r2SCAN + SOC run on Sr2PbO4 (Pbam) finished: r2SCAN gap with the coupling = 1.88 eV; vs observed: optical gap = 1.75 eV (roughly, at room temperature, by diffuse reflectance, on a powder)
r2SCAN + SOC run on Ba2SrCa3Te6 (C2/m) finished: r2SCAN gap with the coupling = 1.61 eV
r2SCAN + SOC run on Cs2LiAsO4 (Cmc21) finished: r2SCAN gap with the coupling = 4.78 eV
r2SCAN + SOC run on PaLi₃O₄ (I4/mmm, tetragonal) finished: r2SCAN gap with the coupling = 3.05 eV
r2SCAN + SOC run on SnAgAsSe₃ (P2₁/m, monoclinic) finished: r2SCAN gap with the coupling = 0.57 eV
r2SCAN + SOC run on SnH6C2OSF2 (P-1) finished: r2SCAN gap with the coupling = 4.38 eV
r2SCAN + SOC run on Mg₂TlNaF₆ (P4/mmm, tetragonal) finished: r2SCAN gap with the coupling = 4.70 eV
r2SCAN + SOC run on HfTe5 (Cm) finished: r2SCAN gap with the coupling = 0.15 eV; vs observed: HfTe5 (Cmcm): band gap = 0.03 eV (single crystal, Arrhenius fit of resistivity)
r2SCAN + SOC run on BiSbOS₂ (P4/nmm, tetragonal) finished: r2SCAN gap with the coupling = 0.19 eV
r2SCAN + SOC run on Cs2PtI4 (I4/mmm) finished: r2SCAN gap with the coupling = 1.48 eV
r2SCAN + SOC run on InKBr₃ (P-3, trigonal) finished: r2SCAN gap with the coupling = 2.81 eV
r2SCAN + SOC run on C32H20N4 (P-1) finished: r2SCAN gap with the coupling = 1.78 eV
r2SCAN + SOC run on SrBa₃O₄ (Cmmm, orthorhombic) finished: r2SCAN gap with the coupling = 2.35 eV
r2SCAN + SOC run on monoclinic Pb₂KBr₅ finished: r2SCAN gap with the coupling = 2.83 eV; vs observed: band gap = 4.12 eV (monoclinic)
r2SCAN + SOC run on Rh₃Tl₂NaF₁₂ (R-3m, rhombohedral) finished: r2SCAN gap with the coupling = 1.43 eV
r2SCAN + SOC run on YNaBr₄ (P2/m, monoclinic) finished: r2SCAN gap with the coupling = 3.57 eV